{"compound": "ilmenite-type LiNbO3", "space_group": "R-3", "experimental value": "LiNbO3 (R3c): band gap 3.95 eV (optical absorption)", "method": "DD-RSH-CAM", "calculated widest gap near the Fermi level [eV]": 6.920, "calculated gap between filled and empty levels [eV]": 6.920}
{"compound": "Hg2MgS3", "space_group": "Cmc21", "system": "point defect I_S (next to 3 Hg and 1 Mg), sublattice concentration 1/18", "method": "r²SCAN", "calculated widest gap near the Fermi level [eV]": 1.093, "calculated gap between filled and empty levels [eV]": 0.000}
{"compound": "BC4KN4", "space_group": "I41/a", "system": "point defect v_K[0], periodic cell with 40 atoms", "method": "r²SCAN50", "calculated widest gap near the Fermi level [eV]": 7.438, "calculated gap between filled and empty levels [eV]": 1.804, "net spin moment of the cell [μB]": 1, "largest spin moment on one atom [μB]": 0.161}
{"compound": "Bi2GeTe4", "space_group": "R-3m", "experimental value": "band gap 0.18 eV", "method": "HSE", "calculated widest gap near the Fermi level [eV]": 1.077, "calculated gap between filled and empty levels [eV]": 1.077}
{"compound": "Ag2MgS4Si", "space_group": "I-42m", "system": "point defect v_Mg[0], periodic cell with 32 atoms", "method": "r²SCAN0", "remark": "doubtful: the moment doesn't fit the electron count, so bands are partly filled on this k-mesh", "calculated widest gap near the Fermi level [eV]": 2.339, "calculated gap between filled and empty levels [eV]": 0.000, "net spin moment of the cell [μB]": 1.5, "largest spin moment on one atom [μB]": 0.118}
{"compound": "Cd2Si2PAs3", "space_group": "C2", "system": "Hg substituting for Cd, 1 in 8", "method": "r²SCAN", "calculated widest gap near the Fermi level [eV]": 1.230, "calculated gap between filled and empty levels [eV]": 1.230}
{"compound": "CsRbTe3", "space_group": "Cc", "system": "point defect As_Te (5-fold site), sublattice concentration 1/18", "method": "HSE", "calculated widest gap near the Fermi level [eV]": 0.873, "calculated gap between filled and empty levels [eV]": 0.873, "net spin moment of the cell [μB]": 1, "largest spin moment on one atom [μB]": 0.270}
{"compound": "Hf2TiS6", "system": "neutral S vacancy in a sheet, 36-atom cell", "method": "HISS", "remark": "doubtful", "calculated widest gap near the Fermi level [eV]": 1.954}